Simulation summary

the fcc calcium(110) surface (Fm3̄m, #225) (13.5 Å thin film) was studied in WC, where its computed energy band gap equals 0.00 eV. In the lab, bulk Ca (Fm-3m) shows a band gap of 0 eV (a metal, no gap).

the MnFeGe₄(100) surface (I422, #97) (11.9 Å thin film) was studied in GGA-PBE, where its net spin moment equals 0.56 μB per atom.

Within SCAN, a sheet of GeTe is found to have a valence band maximum below the vacuum level of 4.39 eV.

the C54 titanium disilicide(010) surface (Fddd, #70) (12.3 Å thin film) was studied in GGA-PBE, where its electronic density of states near the Fermi level (within about 0.2 eV) equals 0.498 states/eV per atom.

Within r²SCAN, manganese at the titanium position in TiW (Cmmm, #65) (substitution level 1/16) (remark: doubtful: it includes the strain energy of another functional's geometry) is found to have a substitution energy of -0.01 eV.

Within DFT-LDA, rutile TiO2 (P42/mnm) is found to have a computed direct gap E_g,dir of 1.852 eV. As measured, it has a smallest direct gap of 3.2 eV (rutile).

Within GGA-PBEsol, the Hf₂Ti₂NbN₅(010) surface (Imm2, #44) (6.6 Å thin film) is found to have an electronic density of states near the Fermi level (within about 0.2 eV) of 0.433 states/eV per atom.

MnCo₃ (Pm3̄m, #221) was studied in PET-OMat-S (machine-learned potential), where its formation energy equals 0.04 eV per atom.

Within r²SCAN, Al₂InGaO₆ (R3, #146) is found to have a m_h* (harmonic average over directions) of 1.679 m0 and a maximum zone-centre phonon frequency ω_max of the modelled cell of 713.4 1/cm.

Within r²SCAN, ordered Si₀.₅Ge₀.₂₅Sn₀.₂₅ (P3m1, #156) is found to have a lattice parameter a of 4.069 Å and a c-axis lattice parameter of 6.740 Å.

Within GGA-PBE, YSc₂N₃ (P3̄m1, #164) is found to have an electronic density of states near the Fermi level (within about 0.4 eV) of 0.037 states/eV per atom.

ZrTa₃Si₂Ge₂ (Fmmm, #69) was studied in r²SCAN, where its electronic density of states near the Fermi level (within about 0.4 eV) equals 0.409 states/eV per atom.

the Fe₂CoPd(110) surface (P4/mmm, #123) (5.7 Å thin film) was studied in PET-OMat-S (machine-learned potential), where its γ_surf equals 2.00 J/m^2.

Within GGA-PBEsol, the InAlPSb(112̄0) surface (R3m, #160) (4.2 Å thin film) is found to have a CBM depth below vacuum of 3.52 eV.

GaAlSe₃ (Cc, #9) was studied in GGA-PBEsol, where its lattice parameter a equals 6.647 Å, its lattice constant b equals 11.67 Å, its c-axis lattice parameter equals 6.623 Å, its D_calc equals 4.543 g/cm³, its average nearest-neighbour interatomic distance equals 2.379 Å and its angle between the a and c axes of the conventional cell equals 108.4 degrees.

Within PET-OMat-S (machine-learned potential), AuPTeI (Pmc2₁, #26) is found to have a maximum zone-centre phonon frequency ω_max of the modelled cell of 271.1 1/cm.